Calculated properties

When hexagonal vanadium diboride (uniaxially strained by +3% along [0001], zero transverse strain) is calculated with MACE-MPA-0 (machine-learned potential) (remark: without LO-TO splitting), the highest-frequency Γ mode without LO–TO splitting is 888 1/cm.
We ran GGA-PBEsol on potassium lithium zinc selenide (KLiZnSe$_{2}$) (I-4m2, No. 119) (remark: doubtful) and found that its orientationally averaged effective hole mass (harmonic average) is 0.874 m_0.
We ran GGA-PBEsol on Fe$_{8}$SbAs$_{3}$ (I4mm, No. 107) and found that its K$_{0}$ is 146 GPa.
When rubidium scandium cadmium fluoride (RbScCdF$_{6}$) (P312, No. 149) is calculated with GGA-PBEsol (remark: without LO-TO splitting), the highest-frequency Γ mode without LO–TO splitting is 473 1/cm.
When intermetallic Sr$_{3}$MgIn$_{2}$ (P4/mmm, No. 123) is calculated with r²SCAN, the out-of-plane (c-axis) ρλ product is 17.55 10⁻¹⁶ Ω m².
We ran rev-vdW-DF2 on scandium iron selenide (Sc$_{5}$FeSe$_{6}$) (P-31m, No. 162) (remark: not the ground state) and found that its theoretical E$_{gap}$ is 0.0 eV.
When Lu$_{2}$O$_{2}$Te (P-3m1, No. 164) is calculated with HISS+SOC, the theoretical E$_{gap}$ is 1.0 eV.
We ran HSE on tungsten iridium oxide (WIr$_{3}$O$_{8}$) (R-3, No. 148) (remark: doubtful: it includes the strain energy of another functional's geometry) and found that its formation energy per atom is -1.0 eV/atom.
When calcium metaantimonate (C2/m, No. 12) is calculated with optPBE-vdW, the formation energy per atom is -1.9 eV/atom.
When intermetallic ZnMoPt$_{6}$ (P4/mmm, No. 123) (cell parameters taken from MgMoPt$_{6}$) is calculated with GGA-PBEsol, the phonon-limited in-plane resistivity ρ$_{ab}$ at room temperature is 23.05 uOhm cm, the ρ$_{c}$ (phonon-limited, 300 K) is 57.73 uOhm cm, the electron-phonon coupling constant λ is 0.287 and the electron mean free path at room temperature is 5.950 nm.
When NiAg3In2 (P-3m1) is calculated with PET-OMat-S (machine-learned potential), the K$_{0}$ is 90 GPa.
We ran r²SCAN on GeP2 (Pa-3) and found that its atomic volume is 18 Å³/atom.
We ran GGA-PBEsol on Mn3ZnC (Pm-3m) (+2.4% biaxial strain in the (110) plane) and found that its lowest Γ-point phonon frequency excluding acoustic modes (imaginary reported as negative) is 161.1 1/cm.
We ran PET-OMat-S (machine-learned potential) on intermetallic AlCo$_{3}$Pt$_{2}$ (P2/m, No. 10) (cell parameters taken from FeCo$_{3}$Pt$_{2}$) (remark: without LO-TO splitting) and found that its highest-frequency Γ mode without LO–TO splitting is 342 1/cm.
We ran HSE on vanadium tantalum niobium carbide (V$_{2}$TaNbC$_{4}$) (Pmmm, No. 47) and found that its theoretical E$_{gap}$ is 0.0 eV.
When intermetallic TiAl$_{6}$ (C2/m, No. 12) is calculated with HSE, the atomic volume is 16 Å³/atom.
We ran PET-OMat-S (machine-learned potential) on FeB$_{2}$O$_{4}$ (C2/c, No. 15) (remark: not the ground state) and found that its atomic volume is 8 Å³/atom.
We ran HSE06+D3(BJ) on HfV$_{3}$S$_{3}$Se$_{5}$ (Pm, No. 6) (cell parameters taken from HfPt$_{3}$S$_{3}$Se$_{5}$) and found that its theoretical E$_{gap}$ is 0.0 eV.
When chalcopyrite CuGaSe2 (I-42d) is calculated with MS1, the atomic volume is 22 Å³/atom. In experiments on it, the volume is 21.76 Å³/atom (293 K, diffraction).
We ran PET-MAD-S 1.6 (machine-learned potential) on cesium bismuth fluoride (CsBi$_{2}$F$_{7}$) (Cmmm, No. 65) (uniaxial [001] strain of +1.5%) and found that its atomic volume is 20 Å³/atom.
We ran HSE on LuSbSe (I4/mmm, No. 139) (cell parameters taken from ScSbSe) and found that its theoretical E$_{gap}$ is 0.0 eV.
When Ca$_{2}$In$_{2}$I$_{3}$Cl$_{3}$ (Cm, No. 8) is calculated with vdW-DF-cx, the theoretical E$_{gap}$ is 3.0 eV.
When BaIn2PbCl6 (R3) is calculated with GGA-PBEsol, the lowest Γ-point phonon frequency excluding acoustic modes (imaginary reported as negative) is 40.24 1/cm, the mean high-frequency relative permittivity is 3.736, the polarization-averaged long-wavelength refractive index is 1.933 and the birefringence (n$_{e}$ − n$_{o}$) is -0.035.
When beryllium zinc telluride (BeZnTe$_{2}$) (P-4m2, No. 115) (uniaxial [110] strain of -1.6%) is calculated with r²SCAN, the directionally averaged lattice thermal conductivity κ$_{L}$ at room temperature is 20.43 W/m·K, the phonon thermal conductivity κ$_{ph}$ in the plane normal to c at room temperature is 21.50 W/m·K, the c-axis κ$_{lat}$ at room temperature is 18.30 W/m·K and the mean κ$_{lat}$ of the monoisotopic crystal at room temperature is 22.59 W/m·K.